Bi2ZnB2O7 (Pba2, orthorhombic)
functional: r²SCAN+rVV10, corrected for spin-orbit coupling
formation energy: -1.91 eV/atom

Heusler Ni2TiGa (Fm-3m, cubic)
functional: HSEsol
formation energy: -0.61 eV/atom
expt.: formation enthalpy = -170 kJ/mol (298 K, direct reaction calorimetry)